Computed values

Ge (P43212), (001) surface, 3.6 Å film, hydrogen-capped by GLLB-SC -> calculated band gap 4.00 eV
LaIrSi3 (#107) by vdW-DF-cx -> density of states within about 0.4 eV of the Fermi level 0.320 states/eV per atom
SiGe (#156), arsenic-on-germanium substitution (site 5 of 6), site fraction 1/18 by PET-OMat-S (machine-learned potential) -> substitution energy 0.29 eV
Pt5NiGe3Si (Amm2), (010) surface, 6.9 Å film by PBE -> density of states within about 0.2 eV of the Fermi level 0.463 states/eV per atom
Bi4AsTe4Cl (#12), nanosheet, 2L by PBE+D3(BJ) -> cleavage energy 0.46 J/m2
RuOs (#12) by PBE -> density of states within about 0.4 eV of the Fermi level 0.734 states/eV per atom, Drude plasma energy (mean over directions) 7.978 eV, resistivity times mean free path, ρλ (mean over directions) 5.549 10⁻¹⁶ Ω m², energy of mixing from Os and Ru in the P63/mmc structure -8.518 meV/atom
TaMn (#65), (100) slab, 11.1 Å thick by PBE -> calculated band gap 0.00 eV
Au2S (#224) by PBE+D3(BJ) -> calculated widest gap near the Fermi level 2.055 eV, calculated gap between filled and empty levels 2.055 eV
Ga5AlP3As3 (#6), tellurium-on-arsenic substitution (site 2 of 3), site fraction 1/6 by PET-OMat-S (machine-learned potential) -> substitution energy 0.62 eV
Cr6CdGe (#200) by PBEsol -> density of states within about 0.4 eV of the Fermi level 0.736 states/eV per atom
In2GaAsP2 (#9) by PBEsol -> formation energy -0.25 eV/atom
W2S3Se (#164), neutral tungsten-site vacancy (next to 3 S and 3 Se), 36-atom cell, μi = μi(pure element) by PBE+D3(BJ) -> formation energy 5.28 eV
Sb4Se3Te3 (#6), nanosheet, layer number N = 1 by SevenNet-0+D3(BJ) (machine-learned potential) -> cleavage energy 0.49 J/m2
InGa2AlSe6 (#146), neutral gallium-site vacancy (site 2 of 2), 30-atom host supercell by PBE+D3 (remark: doubtful) -> density of states within about 0.4 eV of the Fermi level 0.411 states/eV per atom
ilmenite-type ZnSnO3 (R-3), (0001) surface, 14.3 Å film by PBE+D3(BJ) -> calculated smallest direct gap 1.677 eV; vs measured: bulk ZnSnO3 (R-3): band gap = 3.7 eV (powder, optical absorption)
HfSnSe2Te2 (#6), neutral selenium-site vacancy (next to 1 Hf and 2 Sn), 24-atom cell, μi = μi(pure element) by SevenNet-0 (machine-learned potential) (remark: doubtful: it includes the strain energy of another functional's geometry) -> formation energy 1.29 eV
SrCaPCl (#123) by PBEsol+D3(BJ) (remark: doubtful: it includes the strain energy of another functional's geometry) -> formation energy -1.68 eV/atom
CdAl4 (R-3m), (10-11) surface, 5.0 Å film by PBE -> work function 4.02 eV
Bi5SbTe9 (Cm), sheet, 1 layer by PBE+D3(BJ) -> electron affinity 4.29 eV
W2SSe3 (#10) by PBE+D3(BJ) -> mean spacing of the layers 6.321 Å
ZnFeTe2 (#164), (11-20) slab, 4.2 Å thick by PBEsol (remark: doubtful) -> mean distance to the nearest neighbour 2.509 Å, distance between the film's outermost nuclei 2.790 Å, shortest distance between two atoms 2.491 Å
InBP2 (#160), tellurium-on-phosphorus substitution (4-fold site), site fraction 1/14 by PBEsol -> substitution energy 1.76 eV
rhombohedral Bi2Se3 (#166), nanosheet, 2L by r2SCAN+D3(BJ) -> mean distance to the nearest neighbour 2.895 Å, height between the outermost atoms 16.78 Å, mean spacing of the layers 9.794 Å
In5PAs4 (#119), (100) slab, 6.4 Å thick by r²SCAN -> surface energy 0.64 J/m2